{"formula": "NbWS2Te2", "sg": "P3m1, trigonal", "xc": "PBEsol+DMFT", "calculated band gap [eV]": 0.00}
{"formula": "LaSeO3F", "sg": "P-1, triclinic", "case": "-4.5% [001] uniaxial strain, lateral dimensions fixed", "xc": "GW (G₀W₀@r2SCAN)", "calculated band gap [eV]": 6.93}
{"formula": "ordered Mo0.25W0.75", "sg": "Immm, orthorhombic", "case": "lattice fixed to that of TaW3", "xc": "rev-vdW-DF2", "calculated band gap [eV]": 0.00}
{"formula": "ordered Mg0.5Zn0.5Se", "sg": "I-42d, tetragonal", "xc": "DFT-r2SCAN", "calculated band gap [eV]": 2.59}
{"formula": "SrCaO2", "sg": "R-3m", "xc": "DFT-r2SCAN", "calculated band gap [eV]": 3.87}
{"formula": "Sc2SSe2", "sg": "Immm, orthorhombic", "xc": "DFT-HSE06", "calculated band gap [eV]": 1.25}
{"formula": "CsRbThSrS4", "sg": "P2/m, monoclinic", "xc": "B1WC", "calculated band gap [eV]": 3.23}
{"formula": "ordered Cd0.5Zn0.5Se", "sg": "R3m, rhombohedral", "case": "(0001) in-plane biaxial strain of +1%", "xc": "PBEsol+D3", "calculated band gap [eV]": 0.58, "experiment": "unstrained Cd0.5Zn0.5Se (alloy, F-43m): band gap 2.1 eV (experimental value quoted from Adachi's 2009 compilation)"}
{"formula": "PdAuSn", "sg": "I4mm", "case": "on the lattice of AgAuSn", "xc": "optB88-vdW", "calculated band gap [eV]": 0.00}
{"formula": "AuPO4", "sg": "I-4", "case": "on the lattice of AuAsO4", "xc": "mBJ", "calculated band gap [eV]": 2.23}
{"formula": "LaCo2Ga", "sg": "R-3m, rhombohedral", "xc": "DFT-r2SCAN", "calculated band gap [eV]": 0.00}
{"formula": "TiNi5Al4", "sg": "P4/mmm", "case": "on the lattice of ScNi5Al4", "xc": "DFT-PBEsol", "calculated band gap [eV]": 0.00}
{"formula": "Cs2Pd2PtSe4", "sg": "Fmmm", "case": "+0.75% biaxial strain in the (010) plane", "xc": "DFT-HSE06", "calculated band gap [eV]": 1.84}
{"formula": "CsAlS2", "sg": "Ama2, orthorhombic", "xc": "DFT-HSE06", "calculated band gap [eV]": 4.20}
{"formula": "ordered In0.4Al0.6As0.6P0.4", "sg": "R3m, rhombohedral", "case": "(0001) in-plane biaxial strain of +1%", "xc": "DFT-HSE06", "calculated band gap [eV]": 2.08}
{"formula": "TaTiN", "sg": "P4/nmm, tetragonal", "xc": "HISS+SOC", "calculated band gap [eV]": 0.00}